DFT results

Compound  Symmetry  System  Functional  Remark  Result  measured
Ge4S2SeTe  Pm, monoclinic  +2% biaxial strain parallel to (001)  GW (G0W0@PBEsol)  -  theoretical smallest valence-to-conduction band gap at the same k-point 0.604 eV  -
Mo3N2W  Imm2, orthorhombic  -1.5% biaxial strain parallel to (001)  DFT-PBEsol  -  a-axis length 4.118 angstrom; lattice constant b 4.145 angstrom; length of lattice vector c 8.284 angstrom; mass density 11.74 g/cm³; mean nearest-neighbour (NN) spacing 2.079 angstrom; min. W–1NN distance 2.079 angstrom  -
Al5AsSb4  R3m  -1% biaxial strain in the (0001) plane  DFT-PBEsol  -  a-axis length 4.252 angstrom; length of lattice vector c 52.91 angstrom; mass density 4.190 g/cm³; mean nearest-neighbour (NN) spacing 2.592 angstrom; min. Al–1NN distance 2.469 angstrom; longest Al–neighbour distance in the first coordination sphere 2.667 angstrom  -
Ba2NbO6Sc  Amm2, orthorhombic  -  DFT-PBEsol  -  atomic volume 13.9 Å³/atom  -
S2Sc2SnTe2  I-4m2, tetragonal  -  DFT-PBE  -  mass density 4.666 g/cm³; mean nearest-neighbour (NN) spacing 2.707 angstrom; a-axis length 5.917 angstrom; length of lattice vector c 10.73 angstrom; mean radius of the first coordination shell around the scandium site 2.823 angstrom  -
CCaFKO3  P-6m2, hexagonal  -1.2% biaxial strain parallel to (0001)  HSE06@PBE  -  theoretical VBM–CBM gap 6.25 eV  -
BST50  P4/mmm, tetragonal  ordered, space group P4/mmm, 67% unlike pairs  DFT-PBEsol  -  atomic volume 12.1 Å³/atom  -
cubic hafnium oxide  -  -  HSE06@PBE  -  theoretical smallest valence-to-conduction band gap at the same k-point 5.636 eV  HfO2 (monoclinic, P21/c): smallest direct gap 5.61 eV (powder, 300 K, diffuse reflectance)
SSn2Te  R-3m, rhombohedral  constrained to the Pb2STe lattice  DFT (LDA)  -  B_0 44 GPa  -
BHfRu  P-62m, hexagonal  -  DFT-PBEsol  -  atomic volume 12.7 Å³/atom  -
Ag3CuI4  P-43m, cubic  +1.6% biaxial strain parallel to (110)  DFT-r2SCAN  -  theoretical VBM–CBM gap 1.47 eV  -
zinc-blende mercury selenide  -  +3% biaxial strain parallel to (001)  MACE-MPA-0 (machine-learned potential)  -  atomic volume 31.4 Å³/atom  unstrained HgSe (F-43m): volume 28.15 Å³/atom (diffraction)
O8TiV3  P2/m, monoclinic  -0.75% biaxial strain parallel to (001)  DFT-PBEsol  -  atomic volume 9.8 Å³/atom  -
Ga3InN4  Cm, monoclinic  -  DFT-PBEsol  -  min. Ga–1NN distance 1.920 angstrom; longest Ga–neighbour distance in the first coordination sphere 2.016 angstrom  -
MgMnSeTe  Pm, monoclinic  -  PET-OMat-S (machine-learned potential)  -  B_0 55 GPa  -
nickel monoaluminide  P2_13, cubic  -  DFT-r2SCAN  -  mass density 5.941 g/cm³; mean nearest-neighbour (NN) spacing 2.389 angstrom; a-axis length 4.575 angstrom; mean bond length between the Ni site and its 7 nearest neighbours 2.452 angstrom  NiAl (B2, Pm-3m): density 5.9 g/cm³ (approximate)
BiO6ScTi2  R3, rhombohedral  -  SevenNet-l3i5 (machine-learned potential)  without LO-TO splitting  ω_max(Γ) 498 1/cm  -
GaN2Sc  P3m1, trigonal  -  MACE-MPA-0 (machine-learned potential)  -  atomic volume 13.1 Å³/atom  -
Sb4SeTe5  R-3m, rhombohedral  -  optB88-vdW  -  atomic volume 33.7 Å³/atom  -
C2MoSi  P-4m2, tetragonal  -  DFT-PBE  -  formation enthalpy 0.40 eV per atom  -
Bi6Cd8CsNa  Pmmm, orthorhombic  +0.75% biaxial strain parallel to (001)  DFT-PBE  -  theoretical VBM–CBM gap 0.00 eV  -
AsMnRu  P-62m, hexagonal  -  DFT-PBE  -  a-axis length 6.521 angstrom; length of lattice vector c 3.618 angstrom; mass density 8.635 g/cm³; mean nearest-neighbour (NN) spacing 2.519 angstrom; min. Ru–1NN distance 2.459 angstrom; longest Ru–neighbour distance in the first coordination sphere 2.468 angstrom  a = 6.516, c = 3.614 Å (diffraction)
CuNi2Ti  R3m, rhombohedral  -  PET-OMat-S (machine-learned potential)  -  B_0 150 GPa  -
CrNO4  Cmcm, orthorhombic  -  DFT-PBEsol  -  atomic volume 14.4 Å³/atom  -